Computed values

## orthorhombic Be2ZnH6 in #21
DFT (LDA) results
calculated E_g: 4.9 eV

## orthorhombic PbTiO3 (PTO) in #38
DFT-PBE results
calculated E_g: 2.2 eV

## rhombohedral NaFeO2 (sodium ferrite) in #166
DFT (r2SCAN) results
calculated E_g: 0.2 eV

## monoclinic AlPO4 (aluminium phosphate) in #4, (010) biaxial strain, ε = +3%
r2SCAN+D3(BJ) results
calculated E_g: 6.0 eV
expt.: unstrained AlPO4 (phase not stated): optical gap = 8.1 eV

## Ba3CaMn4O12 in P-3m1
hybrid DFT (HSE06) results
remark: not the ground state
calculated E_g: 2.2 eV

## orthorhombic MgGeN2 (magnesium germanium nitride) in #33, in the MgSiN2 lattice
DFT (LDA) results
calculated E_g: 3.9 eV
expt.: MgGeN2 (Pna21): band gap = 4.28 eV (film, optical transmittance)

## tetragonal CdAlGaS4 in #82, (110) biaxial strain, ε = -2%
DFT-PBEsol results
calculated E_g: 2.3 eV

## monoclinic Al3BN4 in #6
DFT-PBE results
calculated E_g: 4.3 eV

## monoclinic Ag2In in #8, (001) biaxial strain, ε = -2.4%
DFT-PBE results
calculated E_g: 0.0 eV

## rhombohedral lanthanum oxyfluoride
DFT-PBE results
calculated E_g: 4.3 eV

## BaSrZr2O6 in Amm2, +2.4% biaxial strain in the (001) plane
HSE06@PBE results
calculated E_g: 4.9 eV

## monoclinic H2CdGeO4 in #6, (001) biaxial strain, ε = -1%
HSE06@PBE results
calculated E_g: 3.0 eV